γ-TiCu in P4/nmm; PBEsol; volume 14 Å³ per atom [lab value: volume 14.22 Å³/atom (diffraction)]
Cr<sub>2</sub>Ba<sub>3</sub>Si<sub>4</sub>O<sub>14</sub> in C2, no. 5; PBE+U; volume 14 Å³ per atom
La2NiMnS6 in Fm-3m; PBEsol; volume 18 Å³ per atom
Si2GeSn in Pmm2; WC; volume 24 Å³ per atom
Al<sub>4</sub>PAs<sub>3</sub> in Pmm2, no. 25, -2.4% biaxial strain parallel to (001); r²SCAN; volume 22 Å³ per atom
AlGaAs<sub>2</sub> in P-4m2, no. 115; GFN1-xTB (tight binding); volume 23 Å³ per atom
Ba2TiSnO6 in P4/mmm, -2.25% biaxial strain in the (001) plane; PET-OMat-S (machine-learned potential); volume 14 Å³ per atom
Zn<sub>2</sub>MgO<sub>3</sub> in P6<sub>3</sub>mc, no. 186; PBEsol; volume 12 Å³ per atom